{"formula": "Sc5InN6", "sg": "P-3m1", "xc": "HSE06", "computed band gap [eV]": 1.3}
{"formula": "SnGeSeTe", "sg": "R3m", "case": "+3% uniaxial strain along [0001], other dimensions held", "xc": "PBEsol", "computed band gap [eV]": 0.4}
{"formula": "In", "sg": "I4/mmm", "xc": "LDA", "computed band gap [eV]": 0.0, "expt.": "band gap = 0 eV (a metal, no gap)"}
{"formula": "Al5Ti3", "sg": "Pmmm", "case": "uniaxial strain ∥ [100]: +2%, transverse dimensions constant", "xc": "PBEsol", "computed band gap [eV]": 0.0}
{"formula": "BFO (BiFeO3)", "sg": "P4mm", "case": "under biaxial strain of +2% in the (001) plane", "xc": "rev-vdW-DF2", "computed band gap [eV]": 0.5}
{"formula": "NbTaN2", "sg": "P-6m2", "case": "under biaxial strain of +1% in the (0001) plane", "xc": "PBE", "computed band gap [eV]": 0.0}
{"formula": "α-manganese(II) sulfate", "case": "magnetic moments reversed on every other (001) plane", "xc": "WC", "computed band gap [eV]": 2.3}
{"formula": "AlScMgO4", "sg": "R3m", "case": "+1.5% equibiaxial strain in (0001), other strain components zero", "xc": "RPBE", "computed band gap [eV]": 4.2}
{"formula": "Li2RhAl", "sg": "F-43m", "case": "+2.4% uniaxial strain along [110]", "xc": "SCAN", "computed band gap [eV]": 0.0}
{"formula": "germanium(IV) bromide (GeBr4)", "sg": "P-43m", "case": "under biaxial strain of +4.5% in the (001) plane", "xc": "LAK", "computed band gap [eV]": 3.1}
{"formula": "fluorite-type ruthenium(IV) oxide", "case": "pressure: 3 GPa", "xc": "PBE", "computed band gap [eV]": 0.6, "expt.": "RuO2 (phase not stated) at ambient pressure: band gap = 0 eV (metallic, no gap)"}
{"formula": "CuThAgS3", "sg": "Cmcm", "case": "in the KThCuS3 lattice", "xc": "r2SCAN+D4+SOC", "computed band gap [eV]": 2.1}
{"formula": "bcc iron", "sg": "Im-3m", "case": "uniaxial [001] strain of -3.6%", "xc": "PBEsol", "computed band gap [eV]": 0.0, "expt.": "unstrained Fe (Im-3m): band gap = 0 eV (a metal, no gap)"}
{"formula": "wurtzite gallium antimonide", "case": "starting from the wurtzite structure", "xc": "r2SCAN", "computed band gap [eV]": 0.4, "expt.": "GaSb (P63mc): band gap = 0.84 eV (nanostructure, monochromated valence EELS onset)"}
{"formula": "YRbOTe", "sg": "Pmm2", "xc": "HSE06", "computed band gap [eV]": 0.9}
{"formula": "WMo2S6", "sg": "Cm", "xc": "GW (G0W0@PBE)", "computed band gap [eV]": 1.2}
{"formula": "Ni2Pt3MnFe2", "sg": "Cmmm", "xc": "WC", "computed band gap [eV]": 0.0}
{"formula": "ScSbSeTe2", "sg": "Cm", "xc": "r2SCAN+rVV10", "computed band gap [eV]": 0.5}
{"formula": "Ni3SO6", "sg": "R3", "xc": "PBEsol", "remark": "not the ground state", "computed band gap [eV]": 0.3}
{"formula": "Mo3TaS8", "case": "two-dimensional (2D) nanosheet", "xc": "PBEsol", "computed band gap [eV]": 0.0}
{"formula": "stannic oxide (SnO2)", "sg": "P42/nmc", "case": "in the TiO2 lattice", "xc": "WC", "computed band gap [eV]": 1.5, "expt.": "unstrained SnO2 (P42/mnm): band gap = 3.62 eV (300 K)"}
{"formula": "B20 cobalt monogermanide", "sg": "P213", "case": "pressure: 20 GPa", "xc": "HSE03", "computed band gap [eV]": 0.0, "expt.": "CoGe (P213) at ambient pressure: band gap = 0 eV (metallic, no gap)"}
{"formula": "LiICl2", "sg": "R-3m", "case": "pressure: 4.5 GPa", "xc": "HSE06@PBE", "computed band gap [eV]": 2.0}
{"formula": "KCuH2O2", "sg": "C2", "case": "at 10 GPa", "xc": "HSE06", "computed band gap [eV]": 4.3}
{"formula": "SiC7", "sg": "P-43m", "xc": "HSE06", "computed band gap [eV]": 3.8}
{"formula": "ZrMoMn2Ru4", "sg": "R-3m", "case": "+1.5% biaxial strain in the (0001) plane, other dimensions held", "xc": "PBEsol", "computed band gap [eV]": 0.0}
{"formula": "TiZrSn2O6", "sg": "Amm2", "case": "in the Pb2ZrTiO6 lattice", "xc": "rSCAN", "computed band gap [eV]": 1.9}
{"formula": "In2SeS", "sg": "P3m1", "case": "pressure: 3 GPa", "xc": "HSE06@PBE", "computed band gap [eV]": 1.3}
{"formula": "BiLiGe2O6", "sg": "P4/mmm", "case": "pressure: 9 GPa", "xc": "PBE+D3(BJ)", "computed band gap [eV]": 0.8}
{"formula": "Pd3TaTi2Si3", "sg": "Amm2", "case": "shear strain of +1.5% between the [010] and [100] directions", "xc": "LDA", "computed band gap [eV]": 0.0}
{"formula": "arsenic(III) iodide (AsI3)", "sg": "R-3", "case": "pressure: 1 GPa", "xc": "PBE0", "computed band gap [eV]": 3.3, "expt.": "AsI3 (R-3) at ambient pressure: band gap = 2.31 eV (90 K, indirect, optical absorption)"}
{"formula": "TiAl3-type Ga3Ta", "case": "in the TaAl3 lattice", "xc": "PBE+SOC", "computed band gap [eV]": 0.0}